Crystal	Space group	Case	Functional	Result	experiment
CuHgBe2InTe5	P1	-	r2SCAN	shear modulus 26 GPa; Young's modulus (Y) 66 GPa	-
HfTi12Ge11O48	Cmmm	-	r2SCAN	E_form -2.60 eV per atom	-
TlV3S6	Cm	-	r2SCAN	maximum local magnetic moment 1.42 μB; unsigned degree of spin polarisation at EF 0.00 %	-
CaCu2O2	I41/amd	-	r2SCAN	compression modulus 92 GPa	-
RbNbB2O6	Pna21	-	r2SCAN	V/N 13.8 Å³ per atom	RbNbB2O6 (Pc): volume 13.71 Å³/atom (diffraction)
Lu3HfV4O12	P21/m	-	r2SCAN	E_form -3.23 eV per atom	-
LiIn2Al2As3Se2	I-4m2	-	HSE06	theoretical minimum direct energy gap 1.82 eV	-
TlAlTeO6	P321	-	r2SCAN	compression modulus 171 GPa	-
Ni2V4MoO15	P-1	(001) surface	HSE06, as a correction to r²SCAN+rVV10	IP_HSE06 8.93 eV	-
SrAcAlTiO6	P4/nmm	-	HSE06	net magnetic moment μ 0.00 μB per atom	-
NbMn6FeAs2	P4mm	-	r2SCAN	maximum local magnetic moment 3.82 μB; volume magnetization μ0M 1.19 T; unsigned degree of spin polarisation at EF 70 %; ferromagnetic stabilization energy relative to the lowest competing magnetic order -76 meV per magnetic atom	-
(001)-oriented Ho2Mn2O7 surface	P21	-	r²SCAN+U	energy of adsorption Ead of H bound to an anion -1.72 eV	-
Ru3OsP4	Pm	-	r2SCAN	volumetric mass density 9.45 g/cm^3; E_hull (compound itself excluded from the hull) 48 meV/atom; cohesion energy 5.61 eV per atom; DOS at EF 0.16 per eV per atom	-
SrAg3Ru4O12	C2/m	-	r2SCAN	shear modulus 28 GPa; Young's modulus (Y) 77 GPa	-
LiSi6N4	P1	-	r2SCAN	net magnetic moment μ 0.00 μB per atom	-
Ta6Au2C3	R-3m	compare: mixture	LDA	V_LDA 13.99 Å³ per atom; E_form calculated within the LDA -0.536 eV per atom	-